First-principles data

[r²SCAN] HfSi2O6 (space group C2/c, monoclinic): magnetic moment = 0.0 μB per atom
[r²SCAN] Gd2Ge2O7 (space group P1): mass per unit volume = 6.63 g/cm^3, E_compound − E_competing phases = 8 meV atom⁻¹, cohesive energy per atom = 6.02 eV atom⁻¹; vs experiment: Gd2Ge2O7 (phase not stated): density 6.7 g/cm³
[the RPA on the volume (on r2SCAN's orbitals)] UNbC2 (space group R-3m, rhombohedral): RPA equilibrium volume = 12.44 A^3/atom
[r²SCAN] ordered Cd0.75Zn0.25Te (space group I-42m, tetragonal): electronic dielectric permittivity ε_el (r2SCAN meta-GGA) = 7.55
[r²SCAN] Ti6NbRh5 (space group Immm, orthorhombic): K_0 = 196 GPa
[AFQMC on the volume (with the RPA's size correction)] cubic spinel ZnIn2O4: B_0 (AFQMC) = 159 GPa, equilibrium volume V_0 from auxiliary-field QMC = 12.64 A^3/atom, relative change in cell volume on going from DFT to auxiliary-field QMC = -0.5 %
[HSE] Sr9Cu2Zn4O14 (space group C2/m, monoclinic): magnetic moment = 0.0 μB per atom
[r²SCAN] Zn2VO4 (space group P4122, tetragonal): mass per unit volume = 5.53 g/cm^3, E_compound − E_competing phases = 23 meV atom⁻¹, cohesive energy per atom = 4.76 eV atom⁻¹; vs experiment: Zn2VO4 (Fd-3m): density 5200 kg/m³, or 5.2 g/cm³
[r²SCAN] ZnIn2SnP4(2 1 1) surface (space group I-42m, tetragonal): surface energy γ = 0.8 J m-2
[r²SCAN] Sc4TiN5 (space group I4/mmm, tetragonal): magnetic moment = 0.0 μB per atom
[r²SCAN] ordered Hg0.2Cd0.8S (space group R3m, rhombohedral): volume per atom = 26 A^3/atom
[r²SCAN] Y3NiAlS7 (space group P63): formation energy from the elements = -1.9 eV atom⁻¹
[OFR2] Co3Ga3Ge (space group R-3m, rhombohedral): calculated E_g = 0.0 eV
[r2SCAN+U] Mg3MnO4(1 0 0) surface (space group I4/mmm, tetragonal): surface energy γ = 1.0 J m-2
[r²SCAN] BaGdSb (space group P4/nmm, tetragonal): magnetic moment = 3.0 μB per atom
[r²SCAN] alpha-Ta: magnetic moment = 0.0 μB per atom
[HSE] CaV3O8 (space group C2/m) (remark: the magnetic order is undecided): magnetic moment = 0.1 μB per atom
[HSE] NbMoO4 (space group Cmmm, orthorhombic): magnetic moment = 0.0 μB per atom
[r²SCAN] Ge(TeO3)2 (space group P21/c, monoclinic): volume per atom = 15 A^3/atom; vs experiment: volume 14.81 Å³/atom (293 K, diffraction)
[r²SCAN] CaZr2Ir2(1 0 3) surface (space group I4/mmm, tetragonal): surface energy γ = 1.5 J m-2
[G0W0 with the Bethe-Salpeter equation (from r2SCAN)] C12H7O3F (space group P-1, triclinic): calculated optical bandgap at the G0W0/BSE level = 3.84 eV, lowest direct exciton energy (G0W0+BSE) = 3.84 eV, calculated exciton binding energy E_b accounted for in the optical band gap = 1.31 eV, binding energy E_b of the lowest singlet exciton (G₀W₀ bands) = 1.31 eV
[GGA-PBEsol] β-Ti3Au: K_0 = 153 GPa
[r²SCAN] NaBaNb2O6 (space group P4/mmm): volume per atom = 13 A^3/atom
[r2SCAN+rVV10] Fr2K4Co2O5 (space group P42/mnm, tetragonal): calculated E_g = 1.6 eV